Calculated properties

Fe2GaO4 in Imma, orthorhombic, (100) in-plane biaxial strain of -0.5%
functional: DFT (PBEsol)
maximum distance from O to its first-shell neighbors: 2.036 Å
ε⊥ (normal to the (100) plane): 0.579 %

TiGeSiO6 in P2, monoclinic, -1.2% [001] uniaxial strain
functional: mBJ
calculated band gap: 5.12 eV

Ti3O in P312, trigonal, (0001) in-plane biaxial strain of +2%
functional: DFT (PBE)
DOS near EF (about ±0.4 eV): 0.665 states/eV per atom

AgCuCoSn in F-43m, cubic
functional: MACE-MPA-0 (machine-learned potential)
elastic tensor component C11: 100.0 GPa
elastic tensor component C12: 116.3 GPa
elastic tensor component C44: 49.76 GPa

Bi2ScAlO6 in R3
functional: DFT (PBEsol)
remark: doubtful
hole effective mass (harmonic mean over directions): 1.880 m₀

Ta2O5 in Cmmm, orthorhombic
functional: PET-MAD-S 1.6 (machine-learned potential)
lowest zone-center optical phonon frequency (negative if imaginary): -25.52 cm^-1

HgInO2 in P6_3/mmc, hexagonal
functional: DFT (PBEsol)
DOS near EF (about ±0.2 eV): 0.391 states/eV per atom

InGa3P2Sb2 in Pm
functional: PBE+D3
remark: doubtful: it includes the strain energy of another functional's geometry
formation energy from the elements: -0.18 eV/atom

ZnInAlO4 in Imma, orthorhombic, -4.5% [010] uniaxial strain
functional: r2SCAN meta-GGA
calculated band gap: 2.93 eV

BiSbTe3, nanosheet
functional: MACE-MPA-0 (machine-learned potential)
remark: without LO-TO splitting
ω_max(Γ): 174 cm^-1

RuCoAl2 in P2_1, monoclinic, ε_biax = +3% in the (100) plane, all other strains zero
functional: DFT (PBEsol)
DOS near EF (about ±0.2 eV): 0.854 states/eV per atom

TiV2Si2C5 in R3m, rhombohedral
functional: optB86b-vdW
calculated band gap: 0.00 eV

Ti2CoNiSi2 in Amm2, +1.5% biaxial strain in the (010) plane
functional: DFT (PBEsol)
maximum distance from Co to its first-shell neighbors: 2.926 Å
ε⊥ (normal to the (010) plane): -1.175 %

LiCaHSnO4 in P2_1, monoclinic
functional: MACE-MPA-0+D3(BJ) (machine-learned potential)
VRH shear modulus G: 38.38 GPa
Hill-averaged Young's modulus: 97.97 GPa

CuZn2GaSe4 in R3m
functional: rSCAN
DOS near EF (about ±0.2 eV): 0.221 states/eV per atom

TaNb2C3 in Immm
functional: PET-OMAD-S (machine-learned potential)
lowest zone-center optical phonon frequency (negative if imaginary): 101.4 cm^-1

NiCuIn4 in I422, tetragonal
functional: PET-OMat-S (machine-learned potential)
VRH shear modulus G: 14.73 GPa
Hill-averaged Young's modulus: 41.32 GPa
elastic tensor component C11: 100.6 GPa
elastic tensor component C12: 59.41 GPa
elastic tensor component C13: 59.74 GPa
elastic tensor component C33: 81.00 GPa

K2ClBr in R-3m, +1.5% biaxial strain in the (0001) plane
functional: DFT (PBEsol)
remark: without LO-TO splitting
ω_max(Γ): 145 cm^-1

Mg2SnBr6, nanosheet, biaxial strain ε∥ = +1.5%
functional: DFT (PBE)
electron affinity: 3.57 eV

AlYO3 in P3m1, trigonal
functional: revPBE
remark: doubtful: it relaxed to a cell whose proportions differ from the given one's by over 8%
lowest zone-center optical phonon frequency (negative if imaginary): 117.5 cm^-1

BAl2P2As in Imm2
functional: DFT (PBE)
remark: doubtful
electron band mass: 0.34 m₀

MnFeTe2 in P-3m1, +1% biaxial strain in the (0001) plane, other dimensions held
functional: r²SCAN+rVV10
DOS near EF (about ±0.2 eV): 0.333 states/eV per atom
DOS spin polarization near EF: 68.04 %
largest local magnetic moment (spin contribution): 3.910 μ_B

Hf3SnO8 in P2/m, monoclinic, 3 GPa
functional: PBE0@PBE
calculated lowest direct band-gap energy E_dir: 5.598 eV

KLi2BN2 in I4/mmm
functional: WC
hole effective mass (harmonic mean over directions): 1.200 m₀

cinnabar-type CdTe
functional: r2SCAN meta-GGA
VRH shear modulus G: 18.23 GPa
Hill-averaged Young's modulus: 48.22 GPa
elastic tensor component C11: 65.46 GPa
elastic tensor component C12: 29.28 GPa
elastic tensor component C13: 36.35 GPa
elastic tensor component C33: 74.87 GPa
expt.: CdTe (F-43m): shear modulus = 14.2 GPa, Young's modulus = 38 GPa (polycrystal, 298 K)

W3Mo5N8 in P3m1, trigonal, ε_biax = +3% in the (0001) plane, all other strains zero
functional: PET-OMat-S (machine-learned potential)
strain energy per atom: 35.48 meV/atom
direction-averaged in-plane stress σip (positive for tension): 17.59 GPa

27R-SiC in R3m, rhombohedral, [1-100] axis strained by +2%, remaining dimensions unchanged
functional: DFT (PBEsol)
mean nearest-neighbour distance: 1.896 Å
shortest bond length from C to its first coordination sphere: 1.894 Å
maximum distance from C to its first-shell neighbors: 1.911 Å

Fe2Ni in P-3m1, +1.5% biaxial strain in the (10-10) plane, other dimensions held
functional: DFT (PBEsol)
calculated band gap: 0.00 eV

rock-salt YTe in Fm-3m
functional: DFT (PBE)
cell parameter a: 6.168 Å
crystallographic density Dx: 6.129 g/cm3
mean nearest-neighbour distance: 3.084 Å
expt.: a = 6.093 Å

hcp Ta in P63/mmc
functional: DFT (PBEsol)
mean atomic volume: 18.1 Å³ per atom
expt.: Ta (P-421m): volume = 18.44 Å³/atom (295 K, diffraction)

ScVO2F2 in C2/c, monoclinic
functional: PBE+U
mean atomic volume: 13.7 Å³ per atom

K2CaH2Br2 in P4/mmm
functional: r²SCAN+D3(BJ)
electron band mass: 0.82 m₀